Calculations on NbMoN (P4/nmm) (under biaxial strain of +2% in the (001) plane) with HSE06 yield a lowest q = 0 optical phonon frequency ν_opt (minus sign if imaginary) of 136.9 1/cm.
With PBEsol, we obtain for V2Ir3Ga (P4/mmm) an average DOS within approximately ±0.2 eV of the Fermi level of 0.799 states/eV per atom, a Voigt–Reuss–Hill shear modulus of 127.5 GPa, a VRH-averaged elastic modulus E of 331.9 GPa, a single-crystal elastic constant C11 of 518.2 GPa, a single-crystal elastic constant C12 of 125.2 GPa and a single-crystal elastic constant C13 of 209.8 GPa.
With PBEsol, we obtain for SrLaIr2P2 (P-3m1) an average DOS within approximately ±0.2 eV of the Fermi level of 0.811 states/eV per atom, a Voigt–Reuss–Hill shear modulus of 38.84 GPa, a VRH-averaged elastic modulus E of 104.7 GPa, a single-crystal elastic constant C11 of 210.2 GPa, a single-crystal elastic constant C12 of 139.0 GPa and a single-crystal elastic constant C13 of 67.75 GPa.
With PBEsol, we obtain for zircon dysprosium orthovanadate a calculated density of 5.835 g/cm³, an average nearest-neighbor distance of 1.806 Å, a lattice parameter along the a axis of 7.121 Å, a c of 6.229 Å and a mean Dy–neighbor distance (8 nearest neighbors) of 2.354 Å. As measured, it has a = 7.135, c = 6.288 Å (diffraction).
Calculations on MoNiCu2 (P4mm) with PET-OMat-S (machine-learned potential) yield a volume of 12.5 Å^3/atom.
With vdW-DF-cx, we obtain for silver gallium ditelluride (AgGaTe2) (R3m) (remark: without LO-TO splitting) an ω_max(Γ) of 212 1/cm.
With TASK, we obtain for YGa3N4 (Pmm2) a calculated energy gap of 2.46 eV.
Calculations on Mn2Fe4Al3In3 (I4/mmm) with HISS yield an average DOS within approximately ±0.4 eV of the Fermi level of 0.259 states/eV per atom, a spin polarization near the Fermi level of 1.22 % and a maximum local spin moment of 4.415 μ_B.
Calculations on Ba3ZnN2O (P4/mmm) with r²SCANh yield a calculated energy gap of 1.25 eV.
Calculations on ordered Zr1.5Ti1.5Te2 (Amm2) (under uniaxial strain of +1% in the [100] direction) with r²SCAN+D3(BJ) yield a lowest q = 0 optical phonon frequency ν_opt (minus sign if imaginary) of 62.76 1/cm.
Calculations on Na2GeTeO6 (R-3) with PBEsol yield an E_f of -1.47 eV/atom.
Calculations on BaMg3O4 (Pm-3m) with LDA yield a Θ_D (elastic) of 545.8 K.
With GW (G0W0@r²SCAN), we obtain for GaAl3BAs5 (R3m) (on the lattice of InAl3BAs5) a calculated energy gap of 0.94 eV.
Calculations on KLa2F7 (Cmmm) with r²SCAN yield a calculated density of 3.685 g/cm³, an average nearest-neighbor distance of 2.430 Å, a lattice parameter along the a axis of 7.539 Å, a cell parameter along the b axis of 11.74 Å, a c of 4.581 Å and an avg. NN distance at the La site (7 neighbors) of 2.375 Å.
With HSE06, we obtain for NaAgGa2O4 (R-3m) (1 + 1 superlattice) (remark: doubtful) a m_h* (harmonic average over directions) of 8.878 mₑ.
Calculations on Al2GaB6 (R-3m) with LDA yield an average DOS within approximately ±0.2 eV of the Fermi level of 0.124 states/eV per atom.
With r²SCAN+D3(BJ)-ATM, we obtain for Hf4ZrTiN4 (P2/m) a volume of 13.5 Å^3/atom.
With r²SCAN+SOC, we obtain for Zr3TaC4 (Cmmm) an E_f of -1.02 eV/atom.
Calculations on Ti2BTe (R-3m) with r²SCAN yield an electron-phonon resistivity at 300 K of 38.1 micro-ohm cm.
Calculations on LiNi2As2 (Fmmm) with r²SCAN yield an average DOS within approximately ±0.4 eV of the Fermi level of 0.559 states/eV per atom and a maximum zone-centre phonon frequency ω_max of the modelled cell of 270.0 1/cm.
Calculations on Sc4InGaC2 (P-6m2) with r²SCAN-L yield an average DOS within approximately ±0.2 eV of the Fermi level of 0.505 states/eV per atom.
With HSE06, we obtain for ThSiSe (I4/mmm) (remark: without LO-TO splitting) an ω_max(Γ) of 326 1/cm.
With MACE-MPA-0 (machine-learned potential), we obtain for In2GaAlP3Sb (Cm) (remark: without LO-TO splitting) an ω_max(Γ) of 372 1/cm.
Calculations on ReCu4In (F-43m) with PET-OMat-S (machine-learned potential) yield a polycrystalline longitudinal sound velocity of 4.393 km/s, an isotropic aggregate V_S of 2.017 km/s and a Θ_D (elastic) of 283.0 K.
With PBEsol, we obtain for ScGaAl2N4 (Pmm2) (under biaxial strain of +2% in the (001) plane) (remark: without LO-TO splitting) an ω_max(Γ) of 694 1/cm.
With rev-vdW-DF2, we obtain for Zr2N (I4_1/amd) an average DOS within approximately ±0.2 eV of the Fermi level of 0.428 states/eV per atom and a relative total energy (P42/mnm phase taken as zero) of 4.71 meV atom⁻¹.
With HSE06, we obtain for WVSe2Te2 (P3m1) a net magnetization of 0.17 μ_B/atom.
Calculations on NbPtGa (F-43m) with r²SCAN (remark: doubtful) yield a m_h* (harmonic average over directions) of 0.349 mₑ.
With r²SCAN+SOC, we obtain for VAu (P4/nmm) (under 4 GPa) a net magnetization of 0.43 μ_B/atom.
With LAK, we obtain for L12 TiPt3 (Pm-3m) (under uniaxial strain of -2% in the [111] direction) an average DOS within approximately ±0.2 eV of the Fermi level of 0.348 states/eV per atom, an avg. Fermi velocity v_F of 2.751 10⁵ m/s, an E(ε) − E(0) of 6.455 meV atom⁻¹ and an applied uniaxial stress (σ > 0 for tension) of -6.645 GPa.
Calculations on zircon-type lutetium orthophosphate (I4_1/amd) (under 16 GPa) with PBEsol (remark: without LO-TO splitting) yield an ω_max(Γ) of 1131 1/cm. In experiments on LuPO4 (I41/amd) at ambient pressure, the highest zone-centre phonon is 1069 cm⁻¹ (single crystal, polarized micro-Raman at room temperature).
With HSE12s, we obtain for MgZnCdGe3As6 (P1) an energy relative to the composition-weighted average of MgZn2Ge3As6 and MgCd2Ge3As6 in their C2 forms of 3.707 meV atom⁻¹.